We ran r2SCAN+D3(BJ) on a neutral Nb interstitial in NbMo2ReS8 (space group Imm2) (24-atom cell) (remark: doubtful: the cells may differ in a second way, such as a distortion that only some of them made, so their differences needn't come from the stated change) and found that its maximum host-atom displacement Δr_max is 3.129 angstrom.
We ran PBEsol on a (100)-oriented GdCuO3 surface (space group Pnma) (9.4 Å film) and found that its net magnetization is 1.40 μB per atom.
We ran r2SCAN+rVV10 on Cr substituting for Si in Ba3SiO5 (space group I4/mcm) (1 in 4) and found that its substitution energy is 3.45 eV.
When the (11-20) surface of Ti4GaC2S (space group P-6m2) (7.8 Å film) is calculated with LDA (remark: doubtful: it includes the strain energy of another functional's geometry), the surface energy γ is 2.72 J m-2.
When a hafnium-on-zirconium substitution in MgZrAuAg (space group F-43m) (1 in 8) is calculated with HSE06, the density of states within about 0.4 eV of the Fermi energy is 0.395 states/eV per atom.
We ran r²SCAN on Y7Pt3 (space group P6_3mc) and found that its unit cell dimension a is 9.865 angstrom and its lattice parameter c is 6.393 angstrom.
When a (100)-oriented Ni7Al surface (space group I4/mmm) (8.7 Å film) is calculated with r²SCAN, the average nearest-neighbor distance ⟨dNN⟩ is 2.422 angstrom, the film thickness measured between the outermost atomic centers is 7.068 angstrom and the shortest nearest-neighbor distance is 2.388 angstrom.
We ran HSE06@PBE on a nitrogen-on-oxygen substitution (site 4 of 4) in ordered Sn0.75Ge0.25O2 (space group Pmmm) (1 in 16) and found that its calculated largest spacing between adjacent energy levels near the Fermi level is 2.609 eV, its calculated electronic gap between occupied and empty levels is 2.609 eV and its net spin magnetization integrated over the cell is 1 Bohr magnetons.
When a (010)-oriented TlNi3O6 surface (space group C2/m) (12.7 Å film) is calculated with PBEsol+DMFT, the calculated energy band gap is 0.00 eV.
We ran PBEsol on Ba3EuH4Cl4 (space group I4mm) and found that its incompressibility is 38 GPa.
We ran vdW-DF2 on a neutral tantalum antisite on the nickel site (12-fold site) in TaNi7As2 (space group I4/mmm) (50-atom cell) and found that its density of states within about 0.4 eV of the Fermi energy is 0.616 states/eV per atom.
We ran r2SCAN+SOC on a bismuth-on-indium substitution (4-fold site) in Pt3In7 (space group Im-3m) (1 in 28) and found that its density of states within about 0.4 eV of the Fermi energy is 0.246 states/eV per atom.
When Mg2Pb3S3Se2 (space group R-3m) is calculated with PET-MAD-S 1.6 (machine-learned potential), the incompressibility is 58 GPa.
When a neutral silver vacancy in CaYAgIn (space group F-43m) (32-atom cell, from the pure elements) is calculated with SCAN+rVV10 (remark: doubtful: it includes the strain energy of another functional's geometry), the E_form is 1.24 eV.
When SrAg4Zn (space group P-6m2) is calculated with HSE06, the calculated energy band gap is 0.00 eV.
When a (010)-oriented La2Cu2O5 surface (space group Pbam) (20.8 Å film) is calculated with LDA, the density of states within about 0.2 eV of the Fermi energy is 0.317 states/eV per atom.
When a cadmium-on-bismuth substitution (site 2 of 2) in Ge2Bi2Te5 (space group R3m) (1 in 8) is calculated with HSE06 (remark: doubtful: it includes the strain energy of another functional's geometry), the substitution energy is -0.32 eV.
When InRuCo2C (space group Cmmm) is calculated with PBEsol, the net magnetization is 0.20 μB per atom.
When a neutral Hf vacancy in HfTiO4 (space group P21) (24-atom cell) is calculated with HSE06, the calculated electronic gap between occupied and empty levels is 1.768 eV, the net spin magnetization integrated over the cell is 2 Bohr magnetons and the largest single-site spin moment (m_max) is 0.740 Bohr magnetons.
We ran evGW0@r2SCAN on a lead-on-zinc substitution (site 2 of 2) in monoclinic zinc diarsenide (1 in 8) and found that its calculated largest spacing between adjacent energy levels near the Fermi level is 0.321 eV and its calculated electronic gap between occupied and empty levels is 0.321 eV. Experimentally, undoped ZnAs2 (monoclinic, P21/c) has a band gap of 1.05 eV (exciton optical spectroscopy).
When a (101)-oriented slab of ScZrSe (about 10 Å thick (on the ordered crystal's own axes)) is calculated with MS-B86bl, the work function Φ is 3.31 eV.
We ran PBEsol on Na3Sr3Sb2Bi (space group P-62m) and found that its volume per atom is 31.5 Å³/atom.
We ran r2SCAN+D3(BJ) on a neutral scandium antisite on the bismuth site in Sc5Si2Bi (space group Fmmm) (32-atom cell, from the pure elements) and found that its E_form is 3.53 eV.
We ran r²SCAN on a (100)-oriented Sr2Au2Al surface (space group Fdd2) (10.8 Å film) and found that its density of states within about 0.2 eV of the Fermi energy is 0.451 states/eV per atom.
We ran r²SCAN on a neutral Cs vacancy in CsLaTe2 (space group R-3m) (28-atom cell, from the pure elements) and found that its E_form is 3.35 eV.
When CaAl2B2O7 (space group R-3c) is calculated with BEEF-vdW (remark: doubtful), the orientationally averaged effective hole mass (harmonic average) is 4.619 m_0.
We ran r2SCAN+SOC on a neutral La-on-Al antisite in LaGa3Al (space group I4mm) (25-atom cell) and found that its density of states within about 0.4 eV of the Fermi energy is 0.407 states/eV per atom.
When a silver-on-germanium substitution in stannite-type Cu2HgGeS4 (1 in 5) is calculated with HSE06, the calculated largest spacing between adjacent energy levels near the Fermi level is 0.920 eV and the calculated electronic gap between occupied and empty levels is 0.000 eV. In the lab, undoped Cu2HgGeS4 (high-temperature orthorhombic, Pmn21) shows a band gap of 1.6 eV.
When Ca2Cu3InSn4 (space group P-4m2) is calculated with PBEsol, the density of states within about 0.4 eV of the Fermi energy is 0.261 states/eV per atom.
When Ta3Mo5 (space group I4mm) is calculated with r²SCAN, the formation energy from the elements is -0.14 eV per atom.
When a neutral tin vacancy (site 3 of 4) in ordered Sn0.5Ge0.5S0.5Se0.5 (space group Pm) (32-atom cell, from the pure elements) is calculated with rev-vdW-DF2 (remark: doubtful), the E_form is 1.96 eV.
When BaIn2Sb (space group P4mm) is calculated with vdW-DF3-opt2, the density of states within about 0.4 eV of the Fermi energy is 0.304 states/eV per atom.